Simulation summary

| crystal | symmetry | system | method | result | experiment |
|---|---|---|---|---|---|
| HfO2 | Pbca, #61 | - | PBE | lattice constant a 5.173 Å; lattice constant b 5.316 Å; lattice constant c 10.18 Å; density 9.985 g/cm³; mean distance to the nearest neighbour 2.103 Å; shortest distance between two atoms 2.060 Å | a = 5.06, b = 10.017, c = 5.228 Å (diffraction, on the paper's own axes); HfO2 (tetragonal, P42/nmc): density = 10010 kg/m³ |
| ZnO | F-43m | (110) surface, 9.8 Å film | HSE06@PBE | ionization potential 7.5 eV | ZnO (P63mc): ionisation energy = 8 eV (approximate) |
| HgZnS2 | P3m1 | (11-20) surface, 7.9 Å film | revPBE | ionization potential 5.8 eV | - |
| ordered Hg0.5Zn0.5S0.75Se0.25(11-20) slab | P3m1, #156 | 8.2 Å thick film | PBE | ionization potential 5.8 eV | - |
| ordered Al0.8Ga0.2N | R-3m, #166 | - | PBEsol | lattice constant a 2.886 Å; lattice constant c 35.37 Å | - |
| Ti3MoCN3 | Amm2, #38 | point defect Bi_Mo, sublattice concentration 1/4 | PBEsol | substitution energy 5.8 eV | - |
| Rb4PCl | Pmn21, #31 | - | PET-OMat-S (machine-learned potential) | shear modulus (Hill average) 3.51 GPa; Young's modulus (Hill average) 9.09 GPa | - |
| PtSn4 | Ccce | (001) surface, 9.6 Å film | PBEsol | density of states within about 0.2 eV of the Fermi level 0.569 states/eV per atom | - |